According to DFT-PBE, ordered Zr0.5Hf0.5O2 (P-4m2) (+1.2% uniaxial strain along [110]) (remark: without LO-TO splitting) has a highest optical phonon frequency at Γ of 631 cm^-1.
At the PET-OMAD-S (machine-learned potential) level, 2H-CuGaO2 (P63/mmc) (remark: without LO-TO splitting) shows a highest optical phonon frequency at Γ of 745 cm^-1. As measured, CuGaO2 (rhombohedral delafossite, R-3m) has a highest zone-centre phonon of 729 cm⁻¹ (Raman spectroscopy).
According to GFN1-xTB (tight binding), Ti5NbN6 (P-3m1) (remark: without LO-TO splitting) has a highest optical phonon frequency at Γ of 467 cm^-1.
According to EAM (force field), Co3Cu3Al2 (Fmmm) (remark: without LO-TO splitting) has a highest optical phonon frequency at Γ of 325 cm^-1.
At the MACE-MPA-0+D3(BJ) (machine-learned potential) level, InGaSSe (P3m1) (+2.4% biaxial strain in the (0001) plane) (remark: without LO-TO splitting) shows a highest optical phonon frequency at Γ of 283 cm^-1.
According to r2SCAN+D3(BJ), TiRu2Al (P4/mmm) (remark: without LO-TO splitting) has a highest optical phonon frequency at Γ of 378 cm^-1.
According to DFT-PBE, Ag2TaNbO6 (R3) (remark: without LO-TO splitting) has a highest optical phonon frequency at Γ of 739 cm^-1.
According to WC, wurtzite cadmium telluride (P6_3mc) (at 0.5 GPa) (remark: without LO-TO splitting) has a highest optical phonon frequency at Γ of 159 cm^-1. As measured, CdTe (F-43m) at ambient pressure has a highest zone-centre phonon of 141 cm⁻¹ (Raman scattering).
According to PET-OMat-S (machine-learned potential), TiMoCoAl (Pmmm) (-1.5% biaxial strain in the (010) plane) (remark: without LO-TO splitting) has a highest optical phonon frequency at Γ of 408 cm^-1.
At the DFT (LDA) level, 2H-SiC (P63mc) (-1.5% uniaxial strain along [0001]) (remark: without LO-TO splitting) shows a highest optical phonon frequency at Γ of 871 cm^-1. In experiments on unstrained SiC (3-layer polytype, F-43m), the highest zone-centre phonon is 795 cm⁻¹ (Raman).
According to PET-OMat-S (machine-learned potential), PbSi3C2Ge2 (P3m1) (remark: without LO-TO splitting) has a highest optical phonon frequency at Γ of 705 cm^-1.
According to SevenNet-l3i5 (machine-learned potential), ScTiO3 (R-3c) (remark: without LO-TO splitting) has a highest optical phonon frequency at Γ of 524 cm^-1.